Benchmark for Os2Ge3 (Pbcn)

### Volume
| source | value | notes |
|---|---|---|
| r²SCAN+rVV10 | 15.28 Å³/atom | calculated |
| r²SCAN | 15.41 Å³/atom | calculated |
| experiment | 14.96 Å³/atom | diffraction |

### Density
| source | value | notes |
|---|---|---|
| r²SCAN | 12.9 g/cm³ | calculated |
| r²SCAN+rVV10 | 13 g/cm³ | calculated |
| experiment | 12.82 g/cm³ | orthorhombic, Ru2Si3 type |